Calculated properties

- CdO (Fm-3m): optPBE-vdW elastic constant C$_{44}$ 46.18 GPa, Hill-averaged Poisson ratio 0.337, longitudinal wave speed c$_L$ in a polycrystal 4.921 km s⁻¹, isotropic aggregate V$_S$ 2.438 km s⁻¹, Debye temperature from elastic constants 340.1 K [measured: Debye temperature = 255 K (NaCl type, 298 K, diffraction, X-ray Debye-Waller factors)]
- C$_{14}$H$_4$Te$_{12}$ (P$\bar{1}$, No. 2), at 1.5 gigapascals: HSE06+D3(BJ) volume per atom 18.0 Å^3/atom
- AuCu$_2$GeTe$_4$ (I$\bar{4}$2m, No. 121): PBEsol formation energy -0.05 eV atom⁻¹
- BaZrHf2O7 (C2): SevenNet-0 (machine-learned potential) volume per atom 13.7 Å^3/atom
- Ge$_2$Pd$_2$Y (I4/mmm, No. 139): LAK formation energy -0.73 eV atom⁻¹
- Ag$_2$Pt$_5$Zr (I4/mmm, No. 139): OFR2 N(E) within ~0.2 eV of E$_F$ 0.613 states/eV per atom
- Cl$_6$MgTi (P$\bar{3}$, No. 147): HISS conduction-band effective mass 3.09 m₀
- Cu$_2$Pt$_5$Zr (I4/mmm, No. 139): HSE06 N(E) within ~0.2 eV of E$_F$ 0.258 states/eV per atom, Hill-averaged shear modulus G$_H$ 76.66 GPa, E$_{Hill}$ 205.4 GPa, elastic constant C$_{11}$ 312.0 GPa, elastic constant C$_{12}$ 136.7 GPa, elastic constant C$_{13}$ 196.0 GPa
- As$_3$Be$_4$Cs (P4/mmm, No. 123): mBEEF volume per atom 19.0 Å^3/atom
- Ga$_3$LaNi (I4mm, No. 107), +1.5% uniaxial deformation along [001], cell otherwise fixed: mBEEF N(E) within ~0.2 eV of E$_F$ 0.485 states/eV per atom
- LiZr4TiGe4 (P4/m): SevenNet-l3i5 (machine-learned potential) formation energy -0.73 eV atom⁻¹
- CoRuSc$_4$ (P4/mmm, No. 123): PBEsol formation energy -0.34 eV atom⁻¹
- AsKLa (Imm2, No. 44): r2SCAN volume per atom 31.5 Å^3/atom
- BiO$_3$Ru (Pm$\bar{3}$m, No. 221): r2SCAN N(E) within ~0.4 eV of E$_F$ 0.794 states/eV per atom
- C$_5$Si$_3$Ti$_2$ (I$\bar{4}$m2, No. 119): rMS-RPBEl conduction-band effective mass 0.42 m₀
- B$_4$N$_2$PSb (Cm, No. 8), biaxially strained by -2% in the (100) plane: r2SCAN+rVV10 volume per atom 11.1 Å^3/atom
- Bi2RuNiO6 (P4/mmm): PBEsol (remark: doubtful) formation energy -0.88 eV atom⁻¹
- S$_2$Zr (P6$_3$mc, No. 186): r2SCAN+D3(BJ) bulk modulus B$_0$ 37 GPa [measured: S2Zr (P-3m1): bulk modulus = 32.7 GPa (powder, synchrotron XRD without pressure medium)]
- AgAu$_3$Bi$_2$In$_2$ (Fmmm, No. 69): HSE06 (remark: doubtful: it includes the strain energy of another functional's geometry) relative energy vs. Pmmm ordering -17.69 meV per atom
- W2Re3S6Se4 (Cm), at 8 GPa: rev-vdW-DF2 N(E) within ~0.4 eV of E$_F$ 0.303 states/eV per atom
- Na$_2$S$_2$SnTe (Imm2, No. 44): MGGAC (remark: doubtful) conduction-band effective mass 0.36 m₀
- CuPt$_7$ (Fm$\bar{3}$m, No. 225), at 2.5 gigapascals: PBEsol volume per atom 14.5 Å^3/atom [measured: CuPt7 (Fm-3m) at ambient pressure: volume = 14.77 Å³/atom (diffraction)]
- CaO$_3$Sn (I4/mcm, No. 140): PBEsol formation energy -2.29 eV atom⁻¹
- Cr$_3$Fe$_2$O$_{12}$ (P2$_1$/c, No. 14): HSE06 (remark: not the ground state) volume per atom 14.9 Å^3/atom